Within DFT (LDA), InAl3C3 in P-6m2 (+0.5% uniaxial strain along [0001]) is found to have a calculated band gap of 0.00 eV. Within DFT-PBE, cadmium hafnium tin oxide (Cd4HfSnO8) in P2/m, monoclinic (-1% biaxial strain in the (010) plane) is found to have a calculated band gap of 0.94 eV. Within DFT-PBE, In4P2AsSb in P-4m2, tetragonal (at 2 GPa) is found to have a calculated band gap of 0.00 eV. CuPt-ordered Ga0.5Al0.5As (-1.5% uniaxial strain along [0001]) was studied in DFT (LDA), where its calculated band gap equals 0.75 eV. YTeCl in P63mc, hexagonal (on the lattice of BiTeCl) was studied in PBE0@PBE, where its calculated band gap equals 3.14 eV. Within GLLB-SC, barium aluminum zirconium oxide (BaAl2ZrO6) in R32, rhombohedral (at 1.5 GPa) is found to have a calculated band gap of 5.70 eV. lutetium yttrium scandium oxide (Lu2YSc3O9) in P3m1, trigonal (+1.5% biaxial strain in the (0001) plane) was studied in DFT-HSE06, where its calculated band gap equals 5.05 eV. Within DFT-PBEsol, RhIrAl2 in P4/mmm (on the lattice of RhCoAl2) is found to have a calculated band gap of 0.00 eV. Within HSE06@PBE, Cs4ZnCl6 in Im-3m (+1.5% uniaxial strain along [001]) is found to have a calculated band gap of 5.23 eV. Within AM05, CoZnTe2 in P-3m1 (-1.5% uniaxial strain along [11-20]) is found to have a calculated band gap of 0.00 eV. Within DFT-PBEsol, indium manganese iron oxide (In2MnFeO6) in P-6m2, hexagonal (+3.38% shear strain between [0001] and [1-100]) is found to have a calculated band gap of 0.00 eV. Within GW (G0W0@PBE), Si3GeO8 in Cmmm is found to have a calculated band gap of 6.19 eV. Within HSE06@PBE, aluminum gallium phosphide (AlGa2P3) in I-4m2, tetragonal is found to have a calculated band gap of 2.27 eV. GeY2Sb2Te7 in P3m1, trigonal (-3% biaxial strain in the (0001) plane) was studied in HSE06@PBE, where its calculated band gap equals 0.82 eV. Within HSE06@PBE, strontium hafnium tin oxide (Sr2HfSnO6) in P4/m, tetragonal (-1% biaxial strain in the (001) plane) is found to have a calculated band gap of 5.55 eV. ordered In0.5Sc0.5N in P-4m2, tetragonal was studied in GW (G0W0@PBE), where its calculated band gap equals 1.97 eV. ordered MgS0.5Se0.5 in P-4m2, tetragonal (+1.6% uniaxial strain along [001], other dimensions held) was studied in GW (G0W0@PBE), where its calculated band gap equals 4.19 eV. A free-standing 2D crystal of PdPtSe2S2 (+2.25% uniaxial strain along a shortest lattice vector, other dimensions held) was studied in DFT-PBE, where its calculated band gap equals 0.98 eV. Ge8Si7C in Cm, monoclinic (-1.6% uniaxial strain along [001]) was studied in DFT-PBE, where its calculated band gap equals 0.00 eV. Experimentally, unstrained GeO2 (rutile, P42/mnm) has an optical gap of 5.35 eV (direct-allowed transition). Within DFT (LDA), GeO2 in P42/mnm, tetragonal (on the lattice of TiO2) is found to have a calculated band gap of 0.50 eV. ordered PbTe0.5S0.5 in R-3m, rhombohedral (+2% uniaxial strain along [11-20]) was studied in DFT-HSE06, where its calculated band gap equals 0.77 eV. Within PBE0, MgScS2I in I-4m2, tetragonal (-0.75% biaxial strain in the (001) plane) is found to have a calculated band gap of 3.86 eV. Within mBJ, SnAl2HfO6 in P4/mmm (at 2 GPa) is found to have a calculated band gap of 2.41 eV. InGaAl2N4 in Cm (+2% biaxial strain in the (001) plane) was studied in HSE06@PBE, where its calculated band gap equals 2.75 eV. LuYO3 in P3m1 (on the lattice of LaYO3) was studied in DFT-PBE, where its calculated band gap equals 3.51 eV. Experiment gives unstrained WS2 (P63/mmc) a band gap of 1.4 eV (bulk, indirect). tungsten sulfide (WS2) in P63/mmc, hexagonal (+2.4% uniaxial strain along [11-20]) was studied in optB86b-vdW, where its calculated band gap equals 0.86 eV. TiPtS2Se2 in P2/m, monoclinic was studied in DFT-r2SCAN, where its calculated band gap equals 0.39 eV. Within DFT-r2SCAN, the Pd-Au-Bi compound PdAuBi8 in C222, orthorhombic (on the lattice of PdAuSn8) is found to have a calculated band gap of 0.00 eV. When Cd5ZnO6 (alloy, Fm-3m) is measured, the band gap is 1.09 eV (film, ARPES). Within DFT-PBEsol, cadmium zinc oxide (Cd5ZnO6) in Amm2, orthorhombic is found to have a calculated band gap of 0.00 eV. ordered Sc0.5Al0.5N in P3m1, trigonal was studied in DFT-PBE, where its calculated band gap equals 2.96 eV. Within HSE03, a free-standing 2D crystal of BiAsSe2Te (-2% biaxial strain in its plane) is found to have a calculated band gap of 1.39 eV. Al4TeSeS2 in P3m1 (+1.5% uniaxial strain along [1-100], other dimensions held) was studied in PBE+D3(BJ), where its calculated band gap equals 0.33 eV.